Computed values

Q: What does r²SCAN give for the (20-21) surface of V3GaC2 (P63/mmc)?
A: The surface energy is 2.17 J/m2.

Task: estimate the r²SCAN result for YCaNaF6 (P3).
Answer: formation energy from the elements -4.11 eV/atom

Q: What does r²SCAN give for FeB-type CuLa?
A: The G-modulus is 13 GPa and the Young's modulus is 36 GPa.

Task: estimate the G₀W₀@r²SCAN result for Sr2O2F2 (C2/m) (start: r²SCAN).
Answer: minimum direct G0W0 band gap (r2SCAN starting point) 6.98 eV and difference between the direct and fundamental band gaps (G0W0 from r2SCAN) 0.40 eV

Task: estimate the HSE06 result for Tm2Ti2O7 (Fd-3m) (remark: 4f levels left out).
Answer: calculated energy band gap 4.41 eV

Task: estimate the G0W0 with spin-orbit coupling result for Mg3CdTe4 (P-4m2).
Answer: calculated energy band gap 3.14 eV
As measured, Mg3CdTe4 (alloy, F-43m) has a band gap of 2.8 eV (film).

Task: estimate the r²SCAN result for the (001) surface of Fe7Al (I4/mmm).
Answer: surface energy 2.18 J/m2

Task: estimate the r²SCAN result for Zr15CrPb16O48 (P1).
Answer: density 7.94 g/cc, signed distance to the hull of all other phases (positive above) 44 meV/atom and E_coh 6.02 eV/atom

Q: What does HSE06 give for Sc7La8SbO24 (P1) (without spin polarization)?
A: The formation energy from the elements is -3.47 eV/atom.

Task: estimate the r²SCAN+rVV10 result for ZnCd2Hg2Te5 (Cm).
Answer: density 6.63 g/cc, signed distance to the hull of all other phases (positive above) 8 meV/atom and E_coh 2.19 eV/atom

Task: estimate the HSE06 result for ordered Ga0.75Al0.25N (Pmn21).
Answer: calculated minimum direct band gap 3.82 eV, density 5.45 g/cc and signed distance to the hull of all other phases (positive above) 2 meV/atom
In the lab, Ga0.75Al0.25N (alloy, P63mc) shows a band gap of 3.95 eV (film, 106 nm, 300 K, spectroscopic ellipsometry).

Q: What does r²SCAN give for the (21-30) surface of Zr5Al3N (P63/mcm)?
A: The surface energy is 1.92 J/m2.

Task: estimate the r²SCAN result for the (310) facet of A15 PtNb3.
Answer: surface energy 2.63 J/m2

Task: estimate the HSE06 result for Ga2Ag2TeS3 (C2).
Answer: calculated energy band gap 1.95 eV

Q: What does r²SCAN give for Li3GaB2O6 (P-1)?
A: The crystal elongation from the Wulff construction is 1.744, the Wulff shape flatness is 1.97, the fraction of the Wulff shape covered by the predominant {hkl} family is 56 %, the average surface energy of the equilibrium crystal shape is 0.51 J/m2, the formation energy of a 5-nanometer particle is -2.383 eV/atom and the sphericity of the Wulff shape is 0.74.

Q: What does r²SCAN give for La27Pt17Cu (P1)?
A: The density is 9.41 g/cc, the signed distance to the hull of all other phases (positive above) is 16 meV/atom, the E_coh is 5.59 eV/atom and the DOS at EF is 0.91 per eV per atom.

Task: estimate the r²SCAN result for the (0001) facet of Au2LaKSb2 (P-3m1).
Answer: energy of hydrogen adsorption with the regularized-restored SCAN (r²SCAN) functional 0.50 eV

Task: estimate the r²SCAN result for the (131) facet of Co5Fe6Mn (Cmmm).
Answer: work function 4.22 eV

Task: estimate the r²SCAN result for the (22-1) facet of Mg15SrTe8S8 (C2).
Answer: surface energy 0.47 J/m2

Q: What does G₀W₀@r²SCAN (with r²SCAN's spin-orbit coupling added) give for Ge3As2Te6 (R-3m)?
A: The calculated lowest direct G₀W₀ quasiparticle gap including SOC is 0.37 eV and the calculated minimum direct gap minus fundamental gap from G0W0 with spin-orbit coupling is 0.03 eV.

Q: What does a fit to the RPA's screening (on r²SCAN's bands) give for InNaTe2 (I4/mcm)?
A: The screening wavenumber is 1.12 Å⁻¹.

Task: estimate the r²SCAN, against HSE06's band edges result for O_i in HgCu2GeSe2S2 (C2).
Answer: defect acceptor level above the valence band edge 0.62 eV and depth of the defect's deepest level from the nearer band edge 0.14 eV

Q: What does r²SCAN+U give for interstitial Si in La9Ni5O19 (Fmm2) (remark: with one Ni atom pushed out of its site)?
A: The effective volume of one added silicon atom is 8.4 Å³.

Task: estimate the r²SCAN+rVV10 result for OsAu8Cs8I15Br8 (Cm).
Answer: net magnetic moment μ 0.00 μ_B/atom